Simulation summary

Compound	Symmetry	Case	Functional	Remark	Result	expt.
gaspéite (nickel carbonate)	-	uniaxial strain ∥ [11-20]: +2%, transverse dimensions constant	PET-OMat-S (machine-learned potential)	-	ΔE vs. the undeformed cell 3.181 meV atom⁻¹; longitudinal stress in uniaxial tension (+) or compression (−) 5.224 GPa	-
BST50	P4/mmm	-	PET-MAD-S 1.6 (machine-learned potential)	-	volume 12 Å^3/atom	-
zinc sulphide	P63/mmc	-	r²SCAN	doubtful: it includes the strain energy of another functional's geometry	enthalpy of formation -0.6 eV per atom	ZnS (sphalerite, F-43m): formation enthalpy = -206 kJ/mol, or -1.068 eV/atom (298 K)
Li8GeO6	P63cm	+4.5% uniaxial strain along [1-100]	rigid-ion Morse (force field)	-	volume 10 Å^3/atom	unstrained Li8GeO6 (P63cm): volume = 9.37 Å³/atom (diffraction)
Ce2HfO6	P-3m1	-	MACE-MPA-0 (machine-learned potential)	-	volume 13 Å^3/atom	-
BiSb3S3Te3	R3m	-2% uniaxial strain along [100]	PBE+D3(BJ)	-	volume 28 Å^3/atom	-
C3HfWZr	P3m1	in the ZrWTaC3 lattice	PBEsol	-	nearest-neighbor distance averaged over all atoms 2.218 Å; average distance from the Hf site to its 6 nearest neighbors 2.256 Å	-
HgAlInO2Se2	C2	-	PBE	without LO-TO splitting	ω_max(Γ) 811 cm-1	-
KO6Sn2Y	P4/mmm	-	PBEsol	-	theoretical minimum direct band gap 2.231 eV	-
ScAlO3	R32	-	PBE	-	theoretical minimum direct band gap 4.562 eV	-
Nb3Ge	Pm-3m	-	SCAN	-	enthalpy of formation -0.3 eV per atom	-
AlInN3Sc	I4mm	-1% uniaxial strain parallel to [110]	PBEsol	-	average transverse strain 0.288 %	-
GeO4Ti	P-4m2	-	PBEsol	-	total (electronic + ionic) dielectric constant 34	-
CuAlCl4	P2/m	-	LDA	-	theoretical electronic band gap 1.6 eV	CuAlCl4 (P-42c): optical gap = 4.3 eV (powder, diffuse reflectance edge)
HfO9Sr3Zr2	P4/mmm	-1% uniaxial strain parallel to [001]	revTPSS	-	conduction-band effective mass 0.50 m0	-
tantala	Cmmm	+3% uniaxial strain parallel to [100]	PBE	-	a-axis length 3.987 Å; cell parameter along the b axis 12.95 Å; length of lattice vector c 3.886 Å; crystal density 7.312 g cm⁻³; nearest-neighbor distance averaged over all atoms 1.961 Å; shortest Ta nearest-neighbour distance 1.916 Å	unstrained Ta2O5 (phase not stated): density = 8.2 g/cm³ (printed as specific gravity)